{"compound": "Mg3 S2 Se4 Zn3", "space_group": "Cm", "method": "DFT (PBEsol)", "mean atomic volume [Å3/atom]": 23.0}
{"compound": "wurtzite CdTe", "space_group": "P6_3mc", "system": "ε_biax = +2% in the (11-20) plane", "method": "hybrid DFT (HSE06)", "theoretical minimum direct band gap [eV]": 1.334, "E_strain [meV atom⁻¹]": 5.557, "average in-plane stress (σ_xx + σ_yy)/2 (tensile > 0) [GPa]": 1.261, "lab value": "CdTe (wurtzite, P63mc): band gap = 1.53 eV (nanostructure, micro-photoluminescence)"}
{"compound": "PtSe", "space_group": "R3m", "system": "+2% biaxial strain in the (0001) plane", "method": "DFT (PBEsol)", "density of states N(E) averaged over approximately E_F ± 0.2 eV [states/eV per atom]": 0.478, "E_strain [meV atom⁻¹]": 8.088, "average in-plane stress (σ_xx + σ_yy)/2 (tensile > 0) [GPa]": 3.309}
{"compound": "PdNiAgIn2", "space_group": "P3m1", "method": "MACE-MPA-0 (machine-learned potential)", "mean atomic volume [Å3/atom]": 18.8}
{"compound": "At6 H3 La1 Sc2", "space_group": "Cm", "method": "BEEF-vdW", "remark": "doubtful", "electron effective mass [mₑ]": 1.38}
{"compound": "Hf1 N1 Sc1", "space_group": "P-6m2", "method": "DFT (r2SCAN)", "ρ(300 K) [uOhm cm]": 35.1}
{"compound": "O2 W1", "space_group": "Fm-3m", "method": "DFT (PBEsol)", "c44 [GPa]": 84.07, "polycrystalline Poisson's ratio ν (Hill average)": 0.434}
{"compound": "Ag2 S3 Si1", "space_group": "Cmc2_1", "method": "MACE-MPA-0 (machine-learned potential)", "mean atomic volume [Å3/atom]": 22.1}
{"compound": "Ag2 Cs1 O8 P2 Sc1", "space_group": "P-3m1", "system": "constrained to the CsK2ScP2O8 lattice", "method": "hybrid DFT (HSE06)", "remark": "without LO-TO splitting", "ω_max(Γ) [1/cm]": 1108}
{"compound": "Li5AgCu4", "space_group": "Cmmm", "method": "DFT (r2SCAN)", "mean atomic volume [Å3/atom]": 13.7}
{"compound": "Ir1 Ru3 Sc2", "space_group": "R-3m", "method": "DFT (PBEsol)", "D_calc [g/cc]": 10.14, "nearest-neighbor distance averaged over all atoms [Å]": 2.697, "lattice parameter along the a axis [Å]": 5.076, "unit cell dimension c [Å]": 12.89, "⟨d_NN⟩ (Ru site, 6-fold coordination) [Å]": 2.559}
{"compound": "Ba2 O6 Ta1 Zr1", "space_group": "Fm-3m", "system": "constrained to the Ba2TiTaO6 lattice", "method": "r²SCAN+rVV10", "theoretical VBM–CBM gap [eV]": 0.00}
{"compound": "La3CaMg2", "space_group": "P4/mmm", "method": "DFT (PBEsol)", "remark": "doubtful", "free-carrier plasma energy in the c direction [eV]": 1.194}
{"compound": "B2 In1 P2 Sb1", "space_group": "P3m1", "method": "DFT (LDA)", "density of states N(E) averaged over approximately E_F ± 0.2 eV [states/eV per atom]": 0.167}
{"compound": "Al4 N3 P1", "space_group": "Pm", "system": "ε_biax = +3% in the (001) plane", "method": "HISS", "theoretical minimum direct band gap [eV]": 2.174, "E_strain [meV atom⁻¹]": 21.86, "average in-plane stress (σ_xx + σ_yy)/2 (tensile > 0) [GPa]": 9.241}
{"compound": "C1 Si1 Ti1 V1", "space_group": "P-3m1", "method": "DFT (r2SCAN)", "phonon contribution to the basal-plane electrical resistivity at 300 K [uOhm cm]": 15.14, "ρ_ph(300 K) along c [uOhm cm]": 38.64, "λ_ep": 0.283, "electronic mean free path at T = 300 K [nm]": 8.427}
{"compound": "La1 Si1 Ti1", "space_group": "P4/nmm", "method": "PET-OMAD-S (machine-learned potential)", "c11 [GPa]": -16.47, "c12 [GPa]": 117.6, "c13 [GPa]": -1.13, "c33 [GPa]": 34.01, "c44 [GPa]": -13.13}
{"compound": "Se1 Te1 Zn2", "space_group": "I-42d", "method": "revTPSS", "reciprocal of the direction-averaged inverse hole effective mass [mₑ]": 0.257}
{"compound": "Sr2Fe3O5", "space_group": "Cmmm", "method": "r²SCAN+rVV10", "density of states N(E) averaged over approximately E_F ± 0.2 eV [states/eV per atom]": 0.213, "spin polarization near the Fermi level [%]": -63.80, "maximum atom-resolved spin moment [μB]": 3.399}
{"compound": "In4As2NP", "space_group": "Cm", "system": "+3% uniaxial strain along [001]", "method": "DFT (r2SCAN)", "lattice parameter along the a axis [Å]": 15.09, "b-axis lattice constant [Å]": 4.042, "unit cell dimension c [Å]": 7.278, "D_calc [g/cc]": 5.560, "nearest-neighbor distance averaged over all atoms [Å]": 2.402, "shortest center-to-vertex distance in the As coordination polyhedron [Å]": 2.566}
{"compound": "Sn1 V2", "space_group": "I4/mmm", "system": "ε_biax = -1% in the (100) plane", "method": "hybrid DFT (HSE06)", "density of states N(E) averaged over approximately E_F ± 0.2 eV [states/eV per atom]": 0.436, "average band velocity magnitude at E_F [10⁵ m/s]": 4.481, "E_strain [meV atom⁻¹]": 1.815, "average in-plane stress (σ_xx + σ_yy)/2 (tensile > 0) [GPa]": -2.162}
{"compound": "Sn2SiGe3", "space_group": "Cm", "method": "PBEsol+SOC", "theoretical VBM–CBM gap [eV]": 0.00}
{"compound": "Ga1 Lu3 Zn2", "space_group": "P4/mmm", "method": "hybrid DFT (HSE06)", "ΔE_f [eV atom⁻¹]": -0.45}
{"compound": "Ge4 Si1 Sn7", "space_group": "P3m1", "method": "DFT (PBEsol)", "bulk modulus B [GPa]": 50}